formula & symmetry & system & theory & V/N [Å^3/atom] & experimental value \\
\hline
corundum-type Mg$_4$Ta$_2$O$_9$ & - & +3% biaxial strain parallel to (11-20) & r2SCAN & 11.2 & unstrained Mg4Ta2O9 (P-3c1): volume = 10.82 Å³/atom (diffraction) \\
InAl$_2$BN$_4$ & P3m1, No. 156 & - & LDA & 10.3 & - \\
InNb2AsS4 & P-3m1 & - & PET-OMat-S (machine-learned potential) & 20.5 & - \\
Ga$_6$N$_5$P & P3m1, No. 156 & - & GFN1-xTB (tight binding) & 14.7 & - \\